First-principles data

Q: What does PBEsol give for AcLuS$_3$ (No. 63) (remark: without LO-TO splitting)?
A: The highest Γ-point phonon frequency is 353 cm-1.

Task: estimate the PBEsol result for ScCu$_2$NiB (No. 123).
Answer: single-crystal elastic constant C33 318.1 GPa, single-crystal elastic constant C44 29.64 GPa, ν$_H$ 0.361, aggregate compressional wave velocity V$_P$ 5.771 km s⁻¹, polycrystalline shear wave velocity 2.690 km s⁻¹ and elastic Debye temperature θ$_D$ 391.1 K

Task: estimate the r2SCAN result for Cd$_2$Mg$_5$O$_7$ (No. 160).
Answer: elastic Debye temperature θ$_D$ 420.3 K

Task: estimate the HSE06 result for TaNb$_2$Mo$_5$ (No. 139) (ε$_{biax}$ = -0.5% in the (001) plane).
Answer: computed electronic band gap 0.00 eV

Task: estimate the r2SCAN+D3(BJ)-ATM result for CaCuF$_6$ (No. 148) (ε$_{biax}$ = -0.8% in the (0001) plane) (remark: doubtful: the average over energy may be far from the value at the Fermi level itself, and can even change the other way).
Answer: DOS within ~0.2 eV of E$_F$ 0.629 states/eV per atom

Q: What does optB86b-vdW give for ZrNbRu2 (P4/mmm)?
A: The V/N is 16.5 Å3/atom.

Task: estimate the PBEsol result for ZnAl$_4$Sb$_4$S (No. 160).
Answer: V/N 27.3 Å3/atom

Task: estimate the AM05 result for PtPdCu$_6$ (No. 123).
Answer: formation energy from the elements -0.11 eV per atom

Task: estimate the SCAN result for Ga$_2$Al$_2$N$_3$P (No. 35) (ε$_{biax}$ = +1.5% in the (001) plane).
Answer: computed electronic band gap 0.47 eV

Task: estimate the GAM result for Na$_4$HgP$_2$ (No. 166).
Answer: computed electronic band gap 1.02 eV

Task: estimate the HSE06 result for Hg2Mg2Se3Te (P-4m2) (+1.6% biaxial strain in the (100) plane).
Answer: computed electronic band gap 0.84 eV

Task: estimate the PBEsol result for HfZrGa (No. 194).
Answer: formation energy from the elements -0.43 eV per atom

Q: What does r2SCAN give for ScBiAl2O6 (R3)?
A: The aggregate compressional wave velocity V$_P$ is 6.954 km s⁻¹, the polycrystalline shear wave velocity is 3.995 km s⁻¹ and the elastic Debye temperature θ$_D$ is 605.1 K.

Q: What does LDA give for Sn$_2$Pb$_2$SSe$_3$ (No. 160) (remark: doubtful: it includes the strain energy of another functional's geometry)?
A: The formation energy from the elements is -0.48 eV per atom.

Task: estimate the HSE06 result for Fr3CsBr4Cl4 (Amm2).
Answer: m$_e$* 1.17 m_e

Task: estimate the PET-OMAD-S (machine-learned potential) result for RhSn2 (Fm-3m).
Answer: V/N 21.0 Å3/atom
In experiments on RhSn2 (I4/mcm), the volume is 19.25 Å³/atom (diffraction).

Q: What does PET-OMat-S (machine-learned potential) give for AgIn2AsSe2 (I-4m2)?
A: The formation energy from the elements is -0.36 eV per atom.

Task: estimate the HSE06 result for MgCdZnO$_3$ (No. 164).
Answer: computed electronic band gap 2.68 eV

Q: What does r2SCAN+SOC give for HfZr$_3$Au$_2$ (No. 99)?
A: The DOS within ~0.2 eV of E$_F$ is 0.411 states/eV per atom.

Q: What does r2SCAN give for Mg$_6$SO$_3$Se$_2$ (No. 1) (ε$_{biax}$ = +1% in the (100) plane)?
A: The lowest ω$_{opt}$(Γ) (< 0 if imaginary) is 75.80 cm-1, the mean high-frequency relative permittivity is 3.969 and the n$_∞$ (orientational average) is 1.992.

Q: What does TM give for SiSnO$_4$ (No. 14)?
A: The V/N is 9.9 Å3/atom.

Q: What does PBEsol give for CaMgSe2 (R3m)?
A: The m$_e$* is 0.73 m_e.

Task: estimate the HSE06+D3(BJ) result for cinnabar (HgS) (ε$_{biax}$ = -1.6% in the (11$\bar{2}$0) plane).
Answer: lowest ω$_{opt}$(Γ) (< 0 if imaginary) 34.62 cm-1

Task: estimate the HSE12 result for Ru$_4$NiPd$_3$Si$_4$ (No. 121).
Answer: computed electronic band gap 0.00 eV